Simulation summary

Compound & Symmetry & System & experiment & Theory & Remark & Result \\
\hline
CdCu2ZnO4 & #44 & - & - & rev-vdW-DF2 & - & volume 13.0 Å³/atom \\
orthorhombic chromium(II) iodide & - & - & - & B1WC & - & calculated band gap 1.79 eV \\
Hf3PdNi2 & #123 & - & - & DFT-PBEsol & - & formation enthalpy -0.48 eV atom⁻¹ \\
Ag2HfSe3 & #36 & - & - & revM11 & - & calculated band gap 5.82 eV \\
ferroelectric orthorhombic zirconia & - & [010]–[100] shear strain: +4.5% & unstrained ZrO2 (monoclinic, P21/c): smallest direct gap = 5.3 eV (electron energy loss spectroscopy) & DFT-PBEsol & - & calculated minimum direct band gap 3.936 eV \\
C6H6BFO2 & P21/c & - & - & BLYP+D3(BJ) & - & electron band mass 3.11 m0 \\
Hf4AlC3 & #194 & - & - & LDA (VWN) & - & electronic DOS in a window of about ±0.4 eV centered on the Fermi energy 0.232 states/eV per atom \\
AgCuAlInSe4 & #82 & - & - & r2SCAN+D3(BJ) & - & electron band mass 0.08 m0 \\
C6H10BrNO2 & #2 & - & - & HSE06+D3 & - & calculated minimum direct band gap 6.123 eV \\
chalcopyrite cadmium tin phosphide & #122 & +2% (100) biaxial strain, out-of-plane dimension fixed & - & DFT-r2SCAN & - & directionally averaged hole effective mass (harmonic mean) 0.137 m0; strain-induced change in total energy 8.282 meV atom⁻¹; average in-plane stress (tensile positive) 2.636 GPa \\
MnFe3 & R-3m & - & - & SCAN & doubtful: the run may have ended in a false, metastable or unconverged electronic or spin state & electronic DOS in a window of about ±0.2 eV centered on the Fermi energy 0.680 states/eV per atom; avg. Fermi velocity vF 3.815 10⁵ m/s; DOS spin polarization near EF 30.14 %; largest local magnetic moment (spin contribution) 2.381 μB \\
MoWCoNi2Si4 & #5 & under 12 GPa & - & r2SCAN+SOC & - & electronic DOS in a window of about ±0.4 eV centered on the Fermi energy 0.432 states/eV per atom \\